GaBAsSb (R3m, #160)
functional: HSE06@PBE
calculated direct band gap: 1.579 eV

Zn2HgMgS4(11-20) slab (P3m1, #156), 5.9 Å film
functional: DFT-PBEsol
ionization potential (IP): 6.10 eV

GaSb(110) slab, 6.5 Å film
functional: PBEsol+D3(BJ)
ionization potential (IP): 4.55 eV
experiment: ionisation energy 4.91 eV ((110) face)

rutile-type OsO2(100) slab, 6.7 Å film
functional: MACE-MPA-0 (machine-learned potential)
surface energy γ: 1.71 J/m²

Co3Ag (I4/mmm), (100) surface, 3.7 Å film
functional: EAM (force field)
surface energy γ: 1.55 J/m²

Sc3AlN4 (R-3m), (11-20) surface, 4.6 Å film
functional: optB88-vdW
ionization potential (IP): 3.73 eV

ZnCdS2(11-20) slab (P3m1, #156), 6.0 Å film
functional: HSE06@PBE
calculated direct band gap: 3.201 eV

GaIn2P2As (P3m1), Cd substituting for Ga, 1 in 4
functional: PET-OMAD-S+D3(BJ) (machine-learned potential)
substitution energy: 1.09 eV